Simulation summary

formula; symmetry; functional; result; measured
ordered OsGe0.25Si0.75; No. 146; optB86b-vdW; calculated bandgap 0.5 eV; -
B2 FeCo; No. 221; DFT (PBEsol); cell volume per atom 11 Å3/atom; volume = 11.66 Å³/atom (diffraction)
Fe2CoNi; No. 139; MACE-MPA-0 (machine-learned potential); cell volume per atom 11 Å3/atom; -
Li6InAuS4; No. 148; DFT (PBEsol); "density 3.701 g/cm^3; average nearest-neighbor distance 2.377 Å; unit cell dimension a 6.508 Å; cell length c 17.67 Å; mean distance d_avg of the 6 nearest atoms from the Li site 2.671 Å"; -